Task: estimate the hybrid DFT (HSE06) result for tetragonal Zn2AlPN4 (I-4, No. 82).
Answer: calculated lowest direct bandgap 5.035 eV

Task: estimate the PET-OMat-S (machine-learned potential) result for MnH2 (Pbcn) (on the lattice of MgH2).
Answer: K_0 2 GPa

Task: estimate the rev-vdW-DF2 result for orthorhombic ZrGeTe4 (Cmc2_1, No. 36) (at 1.5 GPa).
Answer: average volume per atom 28.2 Å³ per atom
In experiments on ZrGeTe4 (Cmc21) at ambient pressure, the volume is 29.04 Å³/atom (150 K, diffraction).

Q: What does rev-vdW-DF2 give for monoclinic HfZrSeO5 (Pm, No. 6) (-1.5% uniaxial strain along [010], other dimensions held) (remark: doubtful)?
A: The harmonic mean of the directional hole effective masses is 0.516 m₀.